| crystal | symmetry | system | theory | remark | result | observed |
|---|---|---|---|---|---|---|
| Cu₄PdAg₇Ta₄ | I4mm | - | DFT (r2SCAN) | - | mass density 12.16 g cm⁻³; average distance from each atom to its closest neighbor 2.709 Å; unit-cell edge length a 5.588 Å; lattice parameter c 16.09 Å; average distance from Ag to its 12 nearest neighbors 2.818 Å; average distance from Pd to its 12 nearest neighbors 2.786 Å | - |
| AuV₂S₄(110) surface | Imm2 | 15.3 Å film | DFT (r2SCAN) | - | average distance from each atom to its closest neighbor 2.290 Å; height difference between the highest and lowest nuclei in the film 14.58 Å; shortest nearest-neighbor distance 2.141 Å | - |
| WV₉(010) surface | P2₁/m | 4.2 Å film | DFT (PBEsol) | - | electronic DOS in a window of about ±0.2 eV centered on the Fermi energy 1.644 states/eV per atom | - |
| TiHfN(11-20) surface | P3m1 | 9.3 Å film | HSEsol | - | electronic DOS in a window of about ±0.2 eV centered on the Fermi energy 0.450 states/eV per atom | - |
| 1T-SiTe₂ | - | - | MS0 | - | electronic DOS in a window of about ±0.4 eV centered on the Fermi energy 0.382 states/eV per atom | - |
| TiGe₂ | P6₂22 | - | DFT (r2SCAN) | - | mean atomic volume 16 Å3/atom | TiGe2 (Fddd): volume 15.97 Å³/atom (diffraction) |
| Co₄Rh(0001) surface | R-3m | 10.1 Å film | DFT (r2SCAN) | doubtful: it includes the strain energy of another functional's geometry | surface formation energy 2.2 J m-2 | - |
| AuNi₂PtSc₄(10-10) surface | R-3m | 5.3 Å film | r²SCAN+rVV10 | - | work function 3.5 eV | - |
| Ag₂PdY₃ | P4/mmm | - | DFT (PBEsol) | - | electronic DOS in a window of about ±0.4 eV centered on the Fermi energy 0.752 states/eV per atom | - |
| Sn₄Au₃(100) surface | C2/m | 11.3 Å film | DFT (PBEsol) | - | average distance from each atom to its closest neighbor 2.767 Å; height difference between the highest and lowest nuclei in the film 10.51 Å; shortest nearest-neighbor distance 2.674 Å | - |
| Sn₄Ni₂Pd | R-3m | - | DFT (r2SCAN) | - | mean atomic volume 19 Å3/atom | - |
| Ga₂Co₂Sr | I4/mmm | neutral Ga vacancy, 25-atom cell | DFT (r2SCAN) | - | electronic DOS in a window of about ±0.4 eV centered on the Fermi energy 0.631 states/eV per atom; spin polarisation near the Fermi level -25.61 %; cell spin magnetic moment 12.61 μB; largest single-site spin moment (m_max) 1.706 μB | - |